Computed values

compound	space group	case	method	theoretical band-gap energy [eV]	observed
NaCl-type lanthanum monoselenide	-	-	LDA (VWN)	0.00	band gap 0 eV (NaCl type, a metal, no gap)
L12 HfAl3	Pm-3m	-	DFT-LDA	0.00	HfAl3 (I4/mmm): band gap 0 eV (metallic, no gap)
MgZnO2	P-4m2	-	DFT-LDA	1.93	Mg0.5Zn0.5O (alloy): band gap 4.5 eV (film)
BN (boron nitride)	No. 187	-1.5% equibiaxial strain in (0001)	GW (G0W0@PBE)	6.08	unstrained BN (P-6m2): optical gap 6.04 eV (deep-UV cryogenic micro-photoluminescence of the exciton)
alpha-alane (aluminium hydride)	-	-0.75% equibiaxial strain in (0001)	HSE06@PBE	3.63	unstrained AlH3 (R-3c): optical gap 3.72 eV (powder, UV-vis diffuse reflectance absorption edge)
KTaS3	No. 221	-	r²SCAN+rVV10	0.00	-
zinc-blende GaAs	F-43m	+3% uniaxial strain along [001]	GGA-PBEsol	0.20	unstrained GaAs (zincblende, F-43m): band gap 1.4 eV
Cd2STe	No. 115	+1.5% biaxial strain in (001), no Poisson relaxation	HSE06@PBE	1.20	-
Cs2ClF	No. 123	-	WC	4.81	-
HfMoC	No. 160	-	GGA-PBEsol	0.00	-
LiSbTe2	R-3m	-	HSE06 hybrid DFT	1.02	-
dhcp metallic silver	-	-4.5% biaxial strain in (0001), no Poisson relaxation	DFT-LDA	0.00	unstrained Ag (Fm-3m): band gap 0 eV (a metal, no gap)
B3NP2	No. 44	-	GGA-PBEsol	0.55	-
rock salt lithium chloride	No. 225	+2.4% equibiaxial strain in (001)	DFT-LDA	5.99	unstrained LiCl (NaCl structure, Fm-3m): band gap 9.4 eV
ZrSiC2	P3m1	-	r2SCAN meta-GGA	1.13	-
rock-salt InN	Fm-3m	-	PBEsol+SOC	0.00	InN (wurtzite, P63mc): band gap 0.7 eV (298 K, approximate)
zinc blende ZnSe	No. 216	-	HSE06@PBE	2.39	band gap 2.8 eV (cubic)
Au2S	Pn-3m	-	GW (G0W0@PBE)	2.57	-
Ba2NH	R-3m	+1% biaxial strain in the (0001) plane	HSE06@PBE	2.02	-
3C-carborundum	No. 216	uniaxial [110] strain of +1.6%	DFT-LDA	1.14	unstrained SiC (β (cubic, 3C), F-43m): band gap 2.3 eV
RuIrSi2	P4/mmm	-	AM05	0.00	-
zinc-blende BeS	F-43m	+1% uniaxial strain along [110], other dimensions held	HSE06@PBE	4.01	unstrained BeS (F-43m): band gap 5.5 eV
InAlP2	P-4m2	-3.6% uniaxial strain along [100], other dimensions held	r2SCAN meta-GGA	1.61	Al0.5In0.5P (alloy, F-43m): smallest direct gap 2.69 eV (film, 5 K)
In4P3As	No. 115	-	GW (G0W0@PBEsol)	0.80	-